DFT results

With r²SCAN with spin–orbit coupling, we obtain for orthorhombic LiBaMoN3 (space group #63) a valence-band spin splitting Δv of 0.00 meV, a spin-splitting parameter α of the valence band of 0.00 eV Å, a CB spin splitting of 0.00 meV and a spin-splitting coefficient αCB of 0.00 eV Å.

With r2SCAN, we obtain for tetragonal Ni4IrPt4 (space group #139) a total magnetic moment per atom of 0.69 μB per atom.

With r2SCAN, we obtain for trigonal BiCdIrO6 (space group #163) a nearest-neighbour Ir–O distance of 1.93 Å, a nearest-neighbour Bi–O distance of 2.18 Å and a nearest-neighbour Cd–O distance of 2.32 Å.

With r2SCAN, we obtain for Ru2Ge3 (space group P-4c2) a volume of 15.3 Å³/atom. Experimentally, Ru2Ge3 (P-4c2) has a volume of 14.76 Å³/atom (diffraction).

With r2SCAN, we obtain for rhombohedral Sc4RhCu2Zn (space group #166) a shear modulus of 45.0 GPa, a Young's modulus of elasticity of 118 GPa, a Poisson ratio of 0.31, a density of 5.72 g/cc, a K of 102 GPa and a universal anisotropy index A^U of 0.28.

Calculations on monoclinic NaPu4O12 (space group #12) with r2SCAN yield a magnetisation μ0M of 0.38 T and a Fermi-level spin polarization of 100 %.

With r2SCAN, we obtain for CuMo3S4 (space group P-1) a DOS at EF of 0.61 per eV per atom.

Calculations on rhombohedral SrNiPdZn (space group #160) with r2SCAN yield a shear modulus of 28.3 GPa, a Young's modulus of elasticity of 73.5 GPa, a Poisson ratio of 0.30, a density of 6.38 g/cc, a K of 58.8 GPa and a universal anisotropy index A^U of 1.9.

With r2SCAN, we obtain for PdBiAs2 (space group C2/m) a worst-axis ρ0λ of 20.0 ×10⁻¹⁶ Ω m².

With r²SCAN+rVV10, we obtain for triclinic CuC10N2H8I2Cl2 (space group #2) a volume of 13.2 Å³/atom. When CuC10N2H8I2Cl2 (P-1) is measured, the volume is 13.66 Å³/atom (120 K, diffraction).

Calculations on orthorhombic HgC4N2H4Cl2 (space group #74) with r²SCAN+rVV10 yield a size of the Cl NMR quadrupolar coupling CQ of 17.0 MHz and a highest nuclear quadrupole resonance frequency of chlorine of 8.53 MHz.

With r²SCAN shifted to the HSE06 gap, we obtain for rhombohedral La6MoO12 (space group #148) a threshold energy for direct absorption of 1 per micrometer of 3.77 eV, a calculated absorption edge offset above Eg of 0.05 eV, a threshold energy for direct absorption of 10 per micrometer of 4.02 eV, a direct absorption coefficient at 589 nm of 0.00 per μm and an ideal solar cell efficiency for a 0.5 μm thick absorber with direct absorption only of 0.3 %.

With r2SCAN, we obtain for monoclinic Ag5CuS3 (space group #12) an average volume of silver atoms by Bader partitioning of 19.9 Å3, an average volume of copper atoms by Bader partitioning of 14.9 Å3 and an average volume of sulfur atoms by Bader partitioning of 21.5 Å3.

Calculations on Na2Y2HfS6 (space group C2/m) with r²SCAN shifted to the HSE06 gap yield a threshold energy for direct absorption of 1 per micrometer of 3.59 eV, a calculated absorption edge offset above Eg of 0.65 eV, a threshold energy for direct absorption of 10 per micrometer of 3.83 eV, a direct absorption coefficient at 589 nm of 0.00 per μm and an ideal solar cell efficiency for a 0.5 μm thick absorber with direct absorption only of 0.8 %.

Calculations on orthorhombic Ni2IrSe4 (space group #74) with r2SCAN yield a DOS at EF of 0.56 per eV per atom.

With r2SCAN, we obtain for RbF2 (space group I4/mmm) an electron band mass of 13.00 m₀.